{"formula": "Ga₂NAs", "sg": "Cm, no. 8", "case": "(001) plane strained biaxially by -0.5%", "xc": "vdW-DF-cx", "density of states within about 0.4 eV of the Fermi energy [states/eV per atom]": 0.088, "elastic strain energy [meV per atom]": 0.495, "mean in-plane stress σ∥ (positive = tensile) [GPa]": -0.839}
{"formula": "PtFe5", "sg": "Cmmm", "xc": "PBE", "formation energy per atom [eV atom⁻¹]": -0.1}
{"formula": "KLaSn2O6", "sg": "P4/mmm", "xc": "MACE-MPA-0 (machine-learned potential)", "elastic stiffness c44 [GPa]": 72.86}
{"formula": "NbTi₃O₈", "sg": "C222, no. 21", "case": "under +1.5% shear between [100] and [010]", "xc": "CHGNet 0.3.0 (machine-learned potential)", "elastic strain energy [meV per atom]": 0.120, "shear stress [GPa]": 0.221}
{"formula": "CdSnAs₂ (cadmium tin arsenide)", "sg": "P3m1, no. 156", "case": "at p = 3 GPa", "xc": "PET-OMat-S (machine-learned potential)", "V/N [Å³ per atom]": 28}
{"formula": "LiNbO₃ (LN)", "sg": "C2/m, no. 12", "case": "(001) plane strained biaxially by +2%", "xc": "HSE06@PBE", "calculated minimum direct band gap [eV]": 5.591, "measured": "unstrained LiNbO3 (R3c): smallest direct gap = 4.12 eV (optical absorption)"}
{"formula": "LiAgNi₂O₄", "sg": "P2/m, no. 10", "xc": "PBE", "formation energy per atom [eV atom⁻¹]": -0.8}
{"formula": "SnGe₂O₆", "sg": "C2, no. 5", "case": "(001) plane strained biaxially by +1.2%", "xc": "PBE", "remark": "doubtful", "hole effective mass mh* harmonically averaged over directions [m0]": 4.617}